Simulation summary

La2SbTe3 (space group P4/nmm), neutral Sb_Te (site 2 of 3), 24-atom host supercell by DFT (r2SCAN) -> mean outward shift of the defect site's first shell of neighbours -0.013 Å, largest shift of a host atom 0.038 Å
chalcopyrite MgSiP2, Fe_Si, 1/10 substitution by r2SCAN+rVV10 -> calculated widest gap near the Fermi level 0.664 eV, calculated gap between filled and empty levels 0.664 eV [measured: undoped MgSiP2 (chalcopyrite, I-42d): band gap = 2.34 eV (UV-vis-NIR transmittance)]